Simulation summary

Compound & Space group & System & Functional & Remark & Result & measured \\
\hline
chromium(III) oxide chloride & Pmmn & - & r2SCAN+D3, Reuss's bound, as under hydrostatic pressure & - & bulk modulus 29 GPa & bulk modulus 29 GPa (orthorhombic FeOCl-type layered ambient phase, single crystal, single-crystal x-ray diffraction in diamond anvil cell) \\
ferruccite (NaBF4) & Cmcm & - & HSEsol & - & theoretical direct gap E$_g$^dir 10.65 eV & - \\
rock-salt ytterbium(II) sulfide & Fm$\bar{3}$m & - & r2SCAN0 & - & bulk modulus 62 GPa & bulk modulus 72 GPa (298 K) \\
PbAlO(BO3) & Pnma & - & revTPSS & - & ΔH$_f$ -2.33 eV atom⁻¹ & - \\
Zn3P2S8 & P-4n2 & on the r2SCAN structure & B3LYP & - & theoretical direct gap E$_g$^dir 3.88 eV & band gap 3.12 eV (optical) \\
Ba2SmInSe5 & Cmc21 & on the r2SCAN+rVV10 structure & mTASK & 4f levels left out & theoretical band gap 2.47 eV & - \\
rock-salt yttrium(III) nitride & Fm$\bar{3}$m & geometry: r2SCAN & CAM-B3LYP & - & theoretical band gap 3.88 eV & band gap 1.5 eV \\
magnesium dibromide & P$\bar{3}$m1 & - & HSEsol & - & theoretical direct gap E$_g$^dir 5.71 eV & band gap 8.2 eV \\